Experimentally, LiGaS2 (Pna21) has a band gap of 4.15 eV. We ran DFT-HSE06 on LiGaS2 (Pna21) (on the r2SCAN structure) and found that its calculated E<sub>gap</sub> is 4.25 eV.
Experiment gives SnO2 (P42/mnm) a band gap of 3.8 eV (rutile, powder, UV-vis-NIR diffuse reflectance). We ran HISS on rutile SnO<sub>2</sub> (P4<sub>2</sub>/mnm, no. 136) (r²SCAN-relaxed geometry) and found that its calculated E<sub>gap</sub> is 4.02 eV.
We ran an optimally tuned hybrid with r2SCAN's spin-orbit coupling on Bi<sub>2</sub>I<sub>4</sub>O<sub>13</sub> (P2<sub>1</sub>2<sub>1</sub>2<sub>1</sub>, no. 19) (r²SCAN-relaxed geometry) and found that its calculated E<sub>gap</sub> is 4.57 eV.
Experiment gives BiI3 (R-3) a band gap of 1.7 eV (direct). We ran G₀W₀@r2SCAN on rhombohedral BiI<sub>3</sub> (r2SCAN+rVV10 optimized structure) and found that its calculated E<sub>gap</sub> is 3.56 eV.